First-principles data

Ni2ZnGe2 (space group P-3m1, No. 164) by r²SCAN → formation energy -0.20 eV per atom
La2ScAlO6 (space group R-3), (11-20) surface, against: InP by band alignment (HSE06, as a correction to r2SCAN) → ΔEc relative to InP (HSE06) 3.17 eV, Ev(InP) − Ev at the HSE06 level 1.53 eV, barrier height min(Φe, Φh) from InP at the HSE06 level 1.53 eV
NaCl-type CeS by r²SCAN → net magnetization 0.00 μB/atom
Mo2N (space group I4_1/amd, No. 141) by r2SCAN+rVV10 → formation energy -0.37 eV per atom [experimental value: formation enthalpy -81.89 kJ/mol, or -0.2829 eV/atom (powder, 298 K, combustion calorimetry)]
CaFeO3 (space group Imma, No. 74), V_O^0 by r2SCAN+U → total magnetic moment change ΔM upon vacancy formation 2 μB
Ge9As (space group P3m1, No. 156) by GGA-PBEsol → formation energy 0.06 eV per atom
ThPtIn (space group P-62m, No. 189) by r²SCAN → net magnetization 0.00 μB/atom
CsTaN2 (space group I-42d, No. 122) by HSE → computed band gap Eg 3.24 eV [experimental value: CsTaN2 (Fd-3m): band gap 2.2 eV (powder, diffuse reflectance)]
rhombohedral ZnIn2S4 (space group R3m) by r2SCAN+rVV10 → net magnetization 0.00 μB/atom
B2 PdCu, (110) facet by r²SCAN → workfunction 5.03 eV
LaHSe (space group P6_3/mmc, No. 194) by r²SCAN → formation energy -1.76 eV per atom
Ba2As (space group I4/mmm, No. 139), (101) facet by r2SCAN+rVV10 → γ_surf 0.51 J/m2
ThOsIrP2 (space group P4/nmm, No. 129) by r²SCAN → net magnetization 0.00 μB/atom
Ba3Ir4Sb4 (space group I-43m, No. 217), (110) facet by r2SCAN+rVV10 → γ_surf 0.71 J/m2
GdRuSi (space group P4/nmm) by r²SCAN → formation energy -0.85 eV per atom
CsTlCl3 (space group Fm-3m) by r2SCAN+rVV10 → density 4.37 g/cm³, E_hull (compound itself excluded from the hull) 18 meV per atom, atomization energy per atom 3.03 eV per atom
NaYCdF6 (space group Imm2) by HSE → computed band gap Eg 7.05 eV
PrPt (space group Pnma, No. 62) by r²SCAN (remark: 4f moments left out) → net magnetization 0.00 μB/atom
Ba in Al4Ga26In6N36 by HSE06 configuration-coordinate curves (equal parabolas), with PBE+U band edges corrected to HSE06 → barrier to non-radiative hole capture 0.252 eV
Cs2SrH4 (space group I4/mmm, No. 139) by r²SCAN → density 3.23 g/cm³, E_hull (compound itself excluded from the hull) 14 meV per atom, atomization energy per atom 2.20 eV per atom
BiSbBr6 (space group R3) by optB86b-vdW → density 4.90 g/cm³, E_hull (compound itself excluded from the hull) 0 meV per atom
SrCaMgAs2 (space group Cmc2_1, No. 36) by the study of doping limits (r2SCAN+rVV10, against HSE06's band edges) → CBM energy minus n-type Fermi-level pinning energy -0.34 eV, p-type doping limit above the VBM -0.18 eV
Si: silicon with 1 N and 2 S added, and 4 Si removed, in charge state +1, structure eaee41 by PBEsol → E_rel (start = 0) -1.68 eV
PIBr4 (space group R-3m, No. 166) by r2SCAN+rVV10 → density 3.41 g/cm³, E_hull (compound itself excluded from the hull) 58 meV per atom, atomization energy per atom 2.07 eV per atom
Na2EuYb2 (space group P-3m1) by r2SCAN+rVV10 → computed band gap Eg 0.00 eV
Zn2SnS4 (space group I-4) by r2SCAN+rVV10 → density 4.09 g/cm³, atomization energy per atom 3.46 eV per atom
CsSbO2 (space group C2/c), (13-1) surface by r2SCAN+rVV10 → γ_surf 0.35 J/m2
SrSi4O9 (space group P-6c2, No. 188), ion: Cu, by: interstitial by the learned potential PET-MAD (on structures that it relaxed and DFT didn't) → energy barrier for interstitial copper migration in three dimensions from a machine-learned interatomic potential 4.25 eV
LuRh6SiP3 (space group P-6m2, No. 187), (20-21) facet by RPBE → nitrogen adsorption energy calculated with the RPBE functional 0.25 eV, oxygen adsorption energy calculated with the RPBE functional -0.25 eV, nitrogen adsorption energy minus oxygen adsorption energy calculated with the RPBE functional 0.50 eV
InSnF3 (space group Pnma) by optB86b-vdW → formation energy -2.04 eV per atom
ZrSb (space group Cmcm, No. 63), (010) facet by r²SCAN → workfunction 4.50 eV
ThCr2Si2-type BaPd2As2 by r²SCAN → volume 21.3 A^3/atom